Simulation summary

vdW-DF predicts that ordered Cd0.4Hg0.6S0.6Se0.4 in R-3m (on the lattice of Cd2Pb3S3Se2) has a calculated E_g of 0.0 eV.

r2SCAN+rVV10 gives Pb2Sn6Se7S in Cm a calculated E_g of 0.6 eV.

DFT-HSE06 gives Ti2Cr2C3 in R-3m a calculated E_g of 0.0 eV.

r2SCAN+D3(BJ) gives C22H32Se4 in P-1 a calculated E_g of 1.6 eV.

DFT-HSE06 gives Pb2CdSnTe4 in R3m (-1.5% uniaxial strain along [0001], other dimensions held) (remark: doubtful: the cell may not be fully relaxed) a calculated E_g of 0.6 eV.

r2SCANh predicts that Ruddlesden-Popper Sr2TiO4 in I4/mmm (+1% biaxial strain in the (001) plane) has a calculated E_g of 3.2 eV. As measured, unstrained Sr2TiO4 (I4/mmm) has a band gap of 3.25 eV (powder, photoelectrochemical photocurrent spectrum).

PBE0 gives ordered Hg0.4Zn0.6Se0.4S0.2Te0.4 in P1 (P1 order with 59% unlike pairs) a calculated E_g of 1.6 eV.

DFT-HSE06 gives BeMnS2 in I-42d (at 1.5 GPa) a calculated E_g of 3.9 eV.

rSCAN gives WMn2Al in P4/mmm (on the lattice of WMn2In) a calculated E_g of 0.0 eV.

DD-RSH-CAM gives Sr3ZnS4 in P4/mmm a calculated E_g of 2.8 eV.

DFT (LDA) gives C22H18N4O6S2 in P21/c (+0.5% uniaxial strain along [100]) a calculated E_g of 1.5 eV.

WC gives CaIn2Sb in P4/mmm (at 4.5 GPa) a calculated E_g of 0.0 eV.